Volume: theory against experiment

LiSO3F (C2/m). Experiment gives 13.50 Å³/atom (diffraction). Calculations give 12.99 Å³/atom with r2SCAN, 12.3 Å³/atom with r2SCAN+D3(BJ) and 12.24 Å³/atom with CHGNet 0.3.0+D3(BJ) (machine-learned potential).

C6H18F4GeP2 (P21/c). In the lab it is 9.65 Å³/atom (100 K, diffraction). Calculations give 9.16 Å³/atom with r2SCAN+rVV10.

Hg2SO4 (P2/c). Experiment gives 16.59 Å³/atom (295 K, diffraction) and 16.61 Å³/atom (diffraction). Calculations give 17.72 Å³/atom with HSE06, 15.84 Å³/atom with LDA and 18.51 Å³/atom with PBE.

alpha-Zn3(BO3)(PO4). Experiment gives 10.90 Å³/atom (diffraction). Calculations give 11.52 Å³/atom with SevenNet-l3i5 (machine-learned potential), 10.96 Å³/atom with r2SCAN and 10.97 Å³/atom with PBEsol.

CeNiAl4 (Cmcm). Measurements give 18.17 Å³/atom (diffraction). Calculations give 17.67 Å³/atom with r2SCAN, 17.2 Å³/atom with HSE06 and 17.21 Å³/atom with PBEsol.

Cu3Mo2O8(OH)2 (P21/c). Experiment gives 12.34 Å³/atom (diffraction). Calculations give 12.27 Å³/atom with r2SCAN and 12.33 Å³/atom with r2SCAN+U.

Hg2GeSe4 (I-4). Measurements give 25.87 Å³/atom (150 K, diffraction) and 25.93 Å³/atom (diffraction). Calculations give 27.2 Å³/atom with r2SCAN, 25.08 Å³/atom with LDA and 26.1 Å³/atom with PBEsol.

Cr4As3 (Cm). Measurements give 15.15 Å³/atom (diffraction). Calculations give 16.26 Å³/atom with r2SCAN.

LuRu4B4 (I41/acd). Measurements give 11.43 Å³/atom (diffraction). Calculations give 11.39 Å³/atom with r2SCAN.

Rb3Cu8Se6 (C2/m). Experiment gives 21.53 Å³/atom (diffraction). Calculations give 20.7 Å³/atom with r2SCAN+rVV10, 21.95 Å³/atom with PBE and 21.24 Å³/atom with r2SCAN.

C4H13NO6P2Zn (P-1). In the lab it is 9.31 Å³/atom (130 K, diffraction). Calculations give 8.94 Å³/atom with r2SCAN+rVV10.

Sr3P3O10Cl (Pnma). Measurements give 14.64 Å³/atom (diffraction). Calculations give 14.71 Å³/atom with r2SCAN.